Calculated properties

| Formula | Symmetry | Case | expt. | Functional | Calculated E_gap [eV] |
|---|---|---|---|---|---|
| TaW5N6 | Pm | +0.8% biaxial strain in the (001) plane | - | DFT (PBE) | 0.0 |
| trigonal Se | P3221 | -2.4% biaxial strain in the (10-10) plane | unstrained Se (P3121): band gap 1.74 eV | HSE06@PBE | 1.2 |
| Mg5ZnO6 | C2/m, no. 12 | biaxial ε∥ = -3%, (001) plane | - | PBE0 | 6.2 |
| NbFeSb half-Heusler | - | +4.5% strain along the [001] axis, no transverse cell relaxation | unstrained NbFeSb (F-43m): band gap 0.41 eV (room-temperature FTIR reflectance) | GW (G0W0 from PBEsol) | 0.3 |
| RbScO2 | P6_3/mmc, no. 194 | - | - | HSEsol | 5.0 |
| MgO | Fm-3m | +3% uniaxial strain along [111], other dimensions held | unstrained MgO (magnesia, Fm-3m): band gap 7.8 eV | GW (G0W0 from LDA) | 7.1 |
| Cu2GaAlO4 | P2/m | on the lattice of Cu2InAlO4 | unstrained CuAl0.5Ga0.5O2 (alloy, R-3m): band gap 2.84 eV (optical absorption) | HSE03 | 2.2 |
| Cu3PS4 | Pmn21 | +6.75% shear strain between [100] and [001] | - | DFT (r2SCAN) | 1.4 |
| SbAsSe2Te | - | sheet | - | DFT (r2SCAN) | 0.8 |
| Nb2MoN3 | Immm | - | - | DFT (r2SCAN) | 0.0 |
| 3C-SiC | - | -0.5% axial strain in the [001] direction | unstrained SiC (3C, F-43m): band gap 2.3 eV (indirect) | HSE06@PBE | 2.2 |
| Ta2Nb2CuAgAl10 | I4/mmm, no. 139 | - | - | DFT (PBEsol) | 0.0 |